First-principles data

r²SCAN gives Mg1 Th1 Tl1 in P-62m a calculated energy band gap of 0.00 eV.
r²SCAN+U predicts that Fe1 Li1 Ni2 O4 in I-4m2 has a calculated energy band gap of 2.20 eV.
HSE06 gives SbOCl (antimony chloride oxide) in P21/m a calculated energy band gap of 3.15 eV.
HSE06 gives Li1 O6 V1 W1 in Cm a calculated energy band gap of 4.40 eV.
HSE06 predicts that B2 F7 Rb1 in Cm has a calculated energy band gap of 10.35 eV.
DD-r²SCANH with spin-orbit coupling predicts that KSrRhH6 in F-43m has a calculated energy band gap of 5.54 eV.
r²SCAN predicts that ReO3 in P6322 has a calculated energy band gap of 0.00 eV. In experiments on ReO3 (phase not stated), the band gap is 0 eV (metallic, no gap).
r²SCAN gives CaBeC in P4/nmm a calculated energy band gap of 0.00 eV.
HSE06 predicts that albite (NaAlSi3O8) has a calculated energy band gap of 6.81 eV.
r²SCAN gives Ba2 Ga1 Ir1 in Amm2 a calculated energy band gap of 0.00 eV.
HSE06 predicts that Ba2 Ga1 S5 Sb1 in Pnma has a calculated energy band gap of 3.06 eV.
HSE06 predicts that Sb1 Si1 Te3 in R-3 has a calculated energy band gap of 0.92 eV. When it is measured, the band gap is 0.6 eV (powder, optical absorption edge).
r²SCAN predicts that As1 B1 O3 in P21 has a calculated energy band gap of 4.76 eV.
r²SCAN predicts that Ag1 K3 O6 Ti2 in Amm2 has a calculated energy band gap of 1.40 eV.
r²SCAN+rVV10 predicts that KBr3 (potassium tribromide) in Pbca has a calculated energy band gap of 2.39 eV.
r²SCAN+rVV10 predicts that Rb2 Si1 Te3 in C2/m has a calculated energy band gap of 1.06 eV.
HSE06 predicts that Pb2(BO3)(IO3) in P3 has a calculated energy band gap of 3.66 eV.
DD-r²SCANH with spin-orbit coupling gives O1 Se1 Zr1 in R-3m a calculated energy band gap of 2.15 eV.
r²SCAN gives As1 Ir1 Sn1 in Pmn21 a calculated energy band gap of 0.00 eV.
an optimally tuned hybrid with spin-orbit coupling gives Rb2ZrS3 in Cmcm a calculated energy band gap of 3.49 eV.
r²SCAN gives Al1 Th1 in Cmcm a calculated energy band gap of 0.00 eV.
G0W0 with spin-orbit coupling gives Ag1 S2 Sc1 in R3m a calculated energy band gap of 2.43 eV.
HSE06 gives CH3NH3F in R3m a calculated energy band gap of 8.03 eV.
DD-r²SCANH with spin-orbit coupling gives Na2 Pb2 Sr1 Te4 in R-3m a calculated energy band gap of 1.68 eV.
HSE06 predicts that Ru2 S1 Se3 in R-3 has a calculated energy band gap of 1.23 eV.
HSE06 predicts that AgAlSiTe4 in Pc has a calculated energy band gap of 1.92 eV.
r²SCAN gives Bi1 Cu2 S4 Y1 in P2/m a calculated energy band gap of 0.65 eV.
r²SCAN+rVV10 gives Be1 Mo2 Nb1 in P42/mmc a calculated energy band gap of 0.00 eV.
r²SCAN predicts that SrIF (strontium fluoride iodide) in Pnma has a calculated energy band gap of 4.86 eV.
HSE06 gives Li2PtH6 (lithium hexahydridoplatinate(IV)) in Fm-3m a calculated energy band gap of 3.90 eV.
HSE06 predicts that Cu6 Se8 Si1 W1 in F-43m has a calculated energy band gap of 1.72 eV.
HSE06 predicts that N2 P1 Rb1 in I-42d has a calculated energy band gap of 4.48 eV.